GaCdAgTe₃ (I4̄2d) was studied in DFT-HSE06, where its computed Eg equals 1.2 eV.
γ-CuTi was studied in DFT-r2SCAN, where its computed Eg equals 0.0 eV.
InPdSc₂ (Fm3̄m) was studied in DFT-r2SCAN, where its computed Eg equals 0.0 eV.
Within r²SCAN+rVV10, AlGa₁₀ZnHf₄ (P4mm) is found to have a computed Eg of 0.0 eV.
Within DD-RSH-CAM with spin-orbit coupling, Sn2O3 (R-3) is found to have a computed Eg of 3.9 eV.
Measurements on ZnBaGeSe4 (Ama2) find a band gap of 2.46 eV (powder). Within DFT-HSE06, ZnBaGeSe₄ (Ama2) is found to have a computed Eg of 2.4 eV.
Within DFT-HSE06, PdBe₃₅O₃₆ (Cm) is found to have a computed Eg of 2.2 eV.
Measurements on BN (F-43m) find a band gap of 6.17 eV (cubic, single crystal, indirect, derived from free exciton emission, cathodoluminescence). Within DFT-HSE06, BN (F-43m) is found to have a computed Eg of 5.8 eV.
full-Heusler ZrCo₂Si was studied in DFT-r2SCAN, where its computed Eg equals 0.0 eV.
Cu₈PbSi₃S₁₂ (P1) was studied in B3LYP, where its computed Eg equals 1.0 eV.
Within DFT-HSE06, Ag₄TeS₅ (P1̄) is found to have a computed Eg of 1.5 eV.
Ga₂ZnLi₆ (Cmcm) was studied in DFT-r2SCAN, where its computed Eg equals 0.0 eV.
Experiment gives MgGeO3 (Pbca) an optical gap of 5.68 eV (polycrystal, 295 K, diffuse reflectance). Within DFT-HSE06, ilmenite-type magnesium metagermanate is found to have a computed Eg of 6.0 eV.
GaInRh₂ (P4/mmm) was studied in DFT-r2SCAN, where its computed Eg equals 0.0 eV.
Within DFT-HSE06, Pt3Ti(SO4)4 (P1) is found to have a computed Eg of 2.7 eV.
Within HSEsol, Al₃₁YSb₁₆P₁₆ (C2) is found to have a computed Eg of 1.7 eV.